Calculated properties

We ran MACE-MPA-0 (machine-learned potential) on Ge3Sn3Si2 (Cm) (+0.5% biaxial strain in the (001) plane) and found that its mean atomic volume is 26.6 Å³ per atom.
We ran r²SCAN on monoclinic Ni5Ti (C2/m) and found that its mean atomic volume is 11.1 Å³ per atom.
We ran rev-vdW-DF2 on monoclinic Hf2S4Se2Ti (Cm) and found that its mean atomic volume is 21.9 Å³ per atom.
When orthorhombic Ag5Ni (Cmmm) is calculated with r²SCAN, the mass per unit volume is 10.29 g/cm³, the mean nearest-neighbor separation is 2.777 angstrom, the cell length a is 4.048 angstrom, the b lattice parameter is 11.97 angstrom, the cell parameter along the c axis is 3.986 angstrom and the mean distance d_avg of the 12 nearest atoms from the Ni site is 2.806 angstrom.
When trigonal BiSb5Te9 (P3m1) is calculated with BEEF-vdW, the formation enthalpy is -0.14 eV/atom.
When hexagonal CSbV2 (P63/mmc) (under biaxial strain of +4.5% in the (0001) plane) is calculated with v2-sregTM, the theoretical E_gap is 0.00 eV.
We ran r²SCAN on ZnWO4 (P2/c) (+1% uniaxial strain along [001]) and found that its E_strain is 0.651 meV/atom and its uniaxial stress (+ tensile, − compressive) is 2.095 GPa.
When Fe6CoPt2Rh (P4mm) is calculated with SevenNet-0 (machine-learned potential), the mean atomic volume is 12.7 Å³ per atom.
When ZrWN2 (P-6) (-3% biaxial strain in the (0001) plane) is calculated with PBEsol, the mean atomic volume is 11.1 Å³ per atom.
When Hf3TaN (Pm-3m) is calculated with PET-OMat-S (machine-learned potential), the shear modulus (VRH average) is 94.10 GPa, the E_VRH is 237.5 GPa, the second-order elastic constant C11 is 268.3 GPa, the second-order elastic constant C12 is 115.4 GPa, the second-order elastic constant C44 is 108.1 GPa and the VRH Poisson's ratio is 0.262.
When ZrTi2SnTe8 (P2) is calculated with MGGAC, the density of states within about 0.4 eV of the Fermi energy is 0.340 states/eV per atom.
When Ag5Li3 (P4/mmm) is calculated with r²SCAN, the mean atomic volume is 17.6 Å³ per atom.
We ran TASK on NiCoPd3Al (P-6m2) (on the lattice of NiAuPd3Al) and found that its density of states within about 0.2 eV of the Fermi energy is 0.689 states/eV per atom, its spin polarisation near the Fermi level is -52.45 % and its largest atomic spin magnetic moment is 2.389 Bohr magnetons.
When monoclinic As3PRh4V4 (Pm) is calculated with r2SCAN+rVV10, the net magnetization is 0.37 μB/atom.
When CrPt6Cu (Fm-3m) (at 2 GPa) is calculated with PBEsol, the spin polarisation near the Fermi level is 20.59 % and the largest atomic spin magnetic moment is 2.356 Bohr magnetons.
We ran r²SCAN on rhombohedral Co3RhRu (R3m) and found that its density of states within about 0.2 eV of the Fermi energy is 0.960 states/eV per atom, its spin polarisation near the Fermi level is -31.93 % and its largest atomic spin magnetic moment is 1.943 Bohr magnetons.
We ran PBEsol on tetragonal MoRh6Sn (P4/mmm) (under biaxial strain of -2% in the (001) plane) and found that its density of states within about 0.2 eV of the Fermi energy is 0.616 states/eV per atom, its E_strain is 15.99 meV/atom and its ⟨σ_∥⟩ (tension positive) is -9.166 GPa.
When monoclinic Nb2Ti3V2 (C2/m) is calculated with PBEsol, the Debye temperature (elastic) is 289.4 K.
We ran HSE06 on tetragonal CoCuIn (I4mm) and found that its bulk elastic modulus is 137 GPa.
We ran PBEsol on TiCoNiAl (F-43m) and found that its mean atomic volume is 12.2 Å³ per atom.
We ran PBEsol on monoclinic Cd2O8V3 (C2/m) and found that its formation enthalpy is -2.04 eV/atom.
When tetragonal MgNa2SnTe4 (I-4) is calculated with PBEsol, the mean atomic volume is 36.0 Å³ per atom.
We ran LDA on monoclinic Mo4STe9Zr (Cm) and found that its density of states within about 0.4 eV of the Fermi energy is 0.390 states/eV per atom.
When AgInTe2 (I-42d) (at 1 GPa) is calculated with r²SCAN, the mean atomic volume is 33.3 Å³ per atom. Measurements on AgInTe2 (I-42d) at ambient pressure find a volume of 33.02 Å³/atom (diffraction).
When monoclinic C10H6Tl2F4N4 (C2/m) (P = 4 GPa) is calculated with LDA, the average electron effective mass is 1.26 m0.
We ran MACE-MPA-0 (machine-learned potential) on trigonal C2P2Ti3V (P-3m1) (uniaxially strained by +3.6% along [0001]) and found that its mean atomic volume is 12.2 Å³ per atom.
We ran r2SCAN+rVV10 on monoclinic Ba4NiPt (C2/m) and found that its density of states within about 0.2 eV of the Fermi energy is 0.488 states/eV per atom.
We ran r²SCAN on rhombohedral In2NiO6Sn (R3) and found that its average electron effective mass is 0.23 m0.
When rhombohedral Ca4In3Mg (R-3m) is calculated with PET-OMat-S (machine-learned potential), the shear modulus (VRH average) is 18.30 GPa, the E_VRH is 46.05 GPa, the second-order elastic constant C11 is 68.90 GPa, the second-order elastic constant C12 is 18.07 GPa, the second-order elastic constant C13 is 8.24 GPa and the second-order elastic constant C33 is 79.01 GPa.
We ran r²SCAN on tetragonal Cs2F5Ni (P4/mmm) and found that its net magnetization is 0.00 μB/atom.
When monoclinic Cd6S2Se3Te (Cm) ((001) biaxial strain, ε_∥ = +1.6%, ε_⊥ = 0) is calculated with SCAN+rVV10, the theoretical E_gap is 0.62 eV.
We ran r²SCAN on LuNiC2 (P4/nmm) and found that its density of states within about 0.2 eV of the Fermi energy is 0.388 states/eV per atom, its shear modulus (VRH average) is 102.8 GPa, its E_VRH is 261.6 GPa, its second-order elastic constant C11 is 311.1 GPa, its second-order elastic constant C12 is 152.6 GPa and its second-order elastic constant C13 is 99.45 GPa.